With r2SCAN+rVV10, we obtain for rhombohedral Ag₃GaO₃ [R32, no. 155] (remark: doubtful: the average over energy may be far from the value at the Fermi level itself, and can even change the other way) a density of states within about 0.2 eV of the Fermi level of 0.488 states/eV per atom.
Calculations on trigonal PbGe₃ [P3m1, no. 156] with PET-OMAD-S (machine-learned potential) yield a formation energy of 0.20 eV per atom.
With DFT-PBE, we obtain for orthorhombic Zr₄O₇Te [Pmm2, no. 25] (remark: doubtful: the gap is so narrow that the bands may be crossed or inverted) a calculated band gap of 0.09 eV.
With DFT-PBEsol, we obtain for cubic Sr₂TiSnO₆ [Fm3̄m, no. 225] (on the lattice of Ba2TiSnO6) a mean distance to the nearest neighbour of 2.161 Å and a mean distance from the Sr site to its 12 nearest neighbours of 2.862 Å.
Calculations on tetragonal PtNiSi₂ [P4mm, no. 99] (+1% uniaxial strain along [100]) with DFT-r2SCAN yield a density of states within about 0.2 eV of the Fermi level of 0.246 states/eV per atom, a mean Fermi velocity of 5.847 10⁵ m/s, an energy relative to the unstrained cell of 0.425 meV/atom and a uniaxial stress, positive in tension of 1.015 GPa.
With HSE06@PBE, we obtain for hexagonal Ge₃Si₃N₈ [P6̄, no. 174] a calculated smallest direct gap of 4.509 eV.
Calculations on rhombohedral LuInGa₂O₆ [R3, no. 146] (+1.6% biaxial strain in the (0001) plane) with SCAN yield a calculated smallest direct gap of 3.045 eV.
With vdW-DF-cx, we obtain for rhombohedral Bi₂FeAlO₆ [R3, no. 146] (+1% biaxial strain in the (0001) plane) (remark: not the ground state) a mean electron effective mass of 4.18 electron masses.
With LDA (VWN), we obtain for CaF2-type cobalt disilicide (at 5 GPa) a density of states within about 0.2 eV of the Fermi level of 0.329 states/eV per atom and a mean Fermi velocity of 7.689 10⁵ m/s.
Calculations on orthorhombic scandium orthotantalate [Cmmm, no. 65] (-1.2% biaxial strain in the (001) plane) with DFT-PBE yield a longest distance from O to its first shell of neighbours of 2.148 Å and a strain normal to the (001) plane of 0.711 %.
With DFT-r2SCAN, we obtain for hexagonal In₃NTe₃ [P6̄2m, no. 189] (on the lattice of Sc3NTe3) a density of states within about 0.2 eV of the Fermi level of 0.444 states/eV per atom.
With DFT-PBE, we obtain for TaMoN [R3m] an elastic constant C13 of 230.3 GPa, an elastic constant C33 of 426.6 GPa, an elastic constant C44 of 60.47 GPa, a Drude plasma energy (mean over directions) of 4.609 eV, a Drude plasma energy (in the basal plane) of 4.558 eV and a Drude plasma energy (along c) of 4.709 eV.
With DFT-PBE, we obtain for monoclinic In₃Ga₂As₅ [Cm, no. 8] a volume of 27.1 Å³ per atom.
With GLLB-SC, we obtain for tetragonal LiBaGaP₂ [I4̄m2, no. 119] (-1% uniaxial strain along [001]) a hole mass (harmonic mean over directions) of 0.321 m_e.
With PBE+U, we obtain for rhombohedral Ba₃CoCrO₆ [R3̄c, no. 167] a net magnetic moment of 0.27 μB per atom.
Calculations on tetragonal Ta₂Zr₃CN₄ [I4/mmm, no. 139] with PET-MAD-S 1.6 (machine-learned potential) yield a formation energy of -1.41 eV per atom.
With DFT-PBE, we obtain for Mn5S8 [C2/m] a formation energy of -0.68 eV per atom.
Calculations on Ba2TiRuO6 [P4/mmm] (+1.5% biaxial strain in the (100) plane) with DFT (LDA) yield a calculated band gap of 0.00 eV.
With MACE-MPA-0 (machine-learned potential), we obtain for cubic HfZr₃Se₈ [P4̄3m, no. 215] a formation energy of -1.08 eV per atom.
With LDA (VWN), we obtain for a free-standing 2D crystal of MoReS₄ a density of states within about 0.2 eV of the Fermi level of 0.478 states/eV per atom.
With DFT-PBEsol, we obtain for perovskite potassium zinc trifluoride (remark: doubtful) a hole mass (harmonic mean over directions) of 1.098 m_e.
With DFT (LDA), we obtain for WPtS2Se2 [C2/m] (at 1 GPa) a density of states within about 0.2 eV of the Fermi level of 0.453 states/eV per atom.
With PBE+D3(BJ), we obtain for monoclinic CdBiO₂Cl [P2₁/m, no. 11] (-0.5% uniaxial strain along [001]) a lattice constant a of 6.100 Å, a lattice constant b of 4.208 Å, a lattice constant c of 7.567 Å, a density of 6.766 g/cm³, a mean distance to the nearest neighbour of 2.258 Å and a shortest distance from Cl to its first shell of neighbours of 2.535 Å. Experiment gives CdBiO2Cl (P21/m) a = 7.588, b = 4.14, c = 6.059 Å (293 K, powder X-ray diffraction, on the paper's own axes).
Calculations on MnTaSe2Te2 [P-6m2] with revPBE (remark: not the ground state) yield a density of states within about 0.2 eV of the Fermi level of 0.596 states/eV per atom, a spin polarisation near the Fermi level of -1.09 % and a largest spin moment on one atom of 3.028 μB.